Calculated properties

Compound  Symmetry  Functional  Calculated bandgap [eV]  measured
GePbSe2  Pm  DFT-HSE06  0.55  -
B2MgO4  Pbcn  DFT-HSE06  7.12  -
AlFeMg2O3P  P4/nmm  DFT-r2SCAN  0.00  -
Cu2GeSeTe2  Cc  DFT-HSE06  0.19  -
CdS3Zn2  Cc  DD-RSH-CAM with spin-orbit coupling  3.45  -
Ti2SnO6  P42/mnm  an optimally tuned hybrid with spin-orbit coupling  3.49  -
Al2Te6Zn3  R3  HSEsol  2.48  -
Ge3PbSe4  Pm  DFT-HSE06  1.16  -
HgKLiTe2  I-4m2  DD-r2SCANH with spin-orbit coupling  1.46  -
Cd8STe7  F-43m  DFT-HSE06  1.30  -
Cs3SnTe3  C2/c  DFT-HSE06  1.87  -
NbP  I4_1md  DFT-r2SCAN  0.00  band gap 0 eV (a metal, no gap)
BrCdHO  P6_3mc  HSE06+D3  2.93  -
wurtzite BP  -  DFT-HSE06  1.68  BP (zinc blende, F-43m): band gap 2.0 eV
half-Heusler LiMgSb  -  evGW0  2.20  -
HgInPSe  R3m  DFT-HSE06  0.60  -